| Compound | Symmetry | System | lab value | Functional | Remark | Result |
|---|---|---|---|---|---|---|
| trigonal PtVSSe3 | P3m1 | - | - | PBE+D3(BJ) | - | magnetic moment per atom 0.2 μB/atom |
| Cu2WS4 | - | sheet, +1% biaxial strain in its plane | - | rev-vdW-DF2 | - | calculated E_gap 1.6 eV |
| rhombohedral Mg2PI | R3m | - | - | PBEsol+D3(BJ) | - | calculated minimum direct band gap 1.113 eV |
| SrSi2 | P6/mmm | - | SrSi2 (I41/amd): formation enthalpy -120.9 kJ/mol (298 K, Knudsen effusion mass spectrometry and weight loss) | PBEsol | - | ΔHf -0.4 eV per atom |
| Fe3CoSb8O16 | C222 | - | - | PBE+U | - | lattice parameter a 12.28 Å; cell parameter along the b axis 12.37 Å; unit cell dimension c 6.080 Å |
| cubic BTO | - | optimized at 4 GPa from an initial Imma geometry | BaTiO3 (Pm-3m) at ambient pressure: band gap 3.41 eV (thermal gap from high-temperature equilibrium conductivity (above 600 C), conductivity minimum vs PO2) | HSEsol | - | calculated E_gap 3.3 eV |
| TiVO4 | Cmmm | -3% uniaxial strain along [001] | - | PBE | - | atomic volume 10 Å3/atom |
| CsCl-type CuTi | - | - | - | PBE | - | mean density of states in a window of roughly ±0.2 eV centred on EF 0.918 states/eV per atom; average vF 2.802 10⁵ m/s; spin polarization near EF -2.59 %; highest spin moment of any atom 0.427 μ_B |
| tetragonal Al2Ga2PAs3 | P-4m2 | (001) biaxial strain, ε∥ = +1%, ε⊥ = 0 | - | PBEsol | - | lowest Γ-point phonon frequency excluding acoustic modes (imaginary reported as negative) 70.61 cm-1 |
| trigonal Ga2CS | P3m1 | - | - | PBEsol | - | elastic tensor component C33 167.3 GPa; elastic tensor component C44 34.25 GPa; νH 0.261; polycrystalline longitudinal elastic wave velocity vl 6.016 km/s; polycrystalline shear wave velocity 3.420 km/s; Debye temperature from elastic constants 446.8 K |
| MoWS4 | - | two-dimensional structure, +2% in-plane uniaxial strain perpendicular to the shortest lattice vector | - | vdW-DF | - | electron affinity 4.5 eV |
| CSn2N4 | Pm | - | - | PET-MAD-S 1.6 (machine-learned potential) | - | lowest Γ-point phonon frequency excluding acoustic modes (imaginary reported as negative) -681.2 cm-1 |
| orthorhombic AlGa2In3P6 | C222 | - | - | PBE | - | calculated minimum direct band gap 1.262 eV |
| cubic Nb2PbBaO6 | Fm-3m | - | - | WC | - | mean density of states in a window of roughly ±0.2 eV centred on EF 0.318 states/eV per atom |
| hexagonal hafnium nitride | P63/mmc | ε_biax = -2% in the (0001) plane | - | PET-MAD-S 1.6 (machine-learned potential) | - | lowest Γ-point phonon frequency excluding acoustic modes (imaginary reported as negative) 140.6 cm-1 |
| Pb2ZrTiO6 | I4mm | +0.8% uniaxial strain along [001] | - | PBEsol | - | atomic volume 13 Å3/atom |
| calomel (mercury(I) chloride) | - | ε_biax = -2% in the (100) plane | - | LDA | - | E_strained − E_unstrained 2.269 meV per atom; average in-plane normal stress (+ tensile, − compressive) -0.729 GPa |
| MgZnF4 | Cmmm | - | - | AM05 | - | calculated E_gap 4.8 eV |
| tetragonal GaInTl2Se4 | I-42m | - | - | MACE-MPA-0 (machine-learned potential) | - | atomic volume 29 Å3/atom |
| trigonal ZnPb2STe2 | P3m1 | - | - | RPBE | - | calculated E_gap 1.0 eV |
| tetragonal Rb2IBr | P4/mmm | in the unit cell of Cs2IBr | - | PBE+D3 | - | elastic tensor component C33 21.80 GPa; elastic tensor component C44 2.33 GPa |
| Ga3Li | Pm-3m | - | - | LDA | without LO-TO splitting | highest phonon wavenumber at q = 0 (without LO–TO splitting) 327 cm-1 |
| monoclinic Dy2KRbS4 | C2/m | (001) biaxial strain, ε∥ = -3%, ε⊥ = 0 | - | PBE | - | mean density of states in a window of roughly ±0.2 eV centred on EF 1.190 states/eV per atom; spin polarization near EF -100 %; highest spin moment of any atom 4.817 μ_B; E_strained − E_unstrained 16.68 meV per atom; average in-plane normal stress (+ tensile, − compressive) -3.587 GPa |
| In2Ga2Se3Te | P3m1 | - | - | r2SCAN+D3(BJ) | - | ΔHf -0.6 eV per atom |